First-principles data

compound; symmetry; system; functional; result; experiment
CeScSi; I4/mmm; -; r2SCAN; atomic volume 25 Å³/atom; volume = 24.26 Å³/atom (diffraction)
double perovskite TaCrCa2O6; -; neutral vacancy on the O sublattice, O-rich growth conditions; r2SCAN+U; formation energy 6.4 eV; -